ZnMnSeS in R3m by r2SCAN => m_e* in the ab plane 0.95 m_e, c-axis electron effective mass 1.4 m_e
Ag2SbSe2S in Cmc21 by HSE06 => calculated energy band gap 0.0 eV
TaNiB in Pnma by r2SCAN => DOS at E_F with SOC 0.08 per eV per atom, E_coh (SOC) 6.76 eV/atom
Mg4In3Sn2 in P-1 by r2SCAN => heat of formation -0.1 eV/atom
Mg13Ag3 in P-6m2 by r2SCAN => resistivity–mean free path product along the worst axis 14.1 ×10⁻¹⁶ Ω m²
Heusler Co2TiAl in Fm-3m by r2SCAN => largest magnetic moment from the spin density integrated over an atomic sphere 1.11 μ_B; vs lab value: ordered moment = 0.35 μB (for Co)
C10H12Se4 in P21/c by r2SCAN+rVV10 => V/N 12 Å³ per atom
Na2Tl2B10O17 in C2/c by r2SCAN => E(VB) − E(VB−1) 0.02 eV
Ca7Ge6 in Pnma by r2SCAN (remark: metallic, and in good metals electrons carry most of the heat) => K/μ 1.45, speed of longitudinal sound waves 4.96 km/s, transverse elastic wave velocity v_t 2.97 km/s, Debye velocity 3.29 km/s, Θ_D 332 K, glass limit of κ_lat 0.70 W/(m K)
Sr2Ir2O7 in Fd-3m by HSE06 => largest absolute integrated magnetization in any Ir atomic sphere 0.82 μ_B, largest absolute integrated magnetization in any O atomic sphere 0.26 μ_B
ordered Cs0.4Na0.6Br in C2/m by r2SCAN+rVV10 => heat of formation -1.9 eV/atom
RbSc2Cl6 in C2/m by r2SCAN+rVV10 => m_e* 5.80 m_e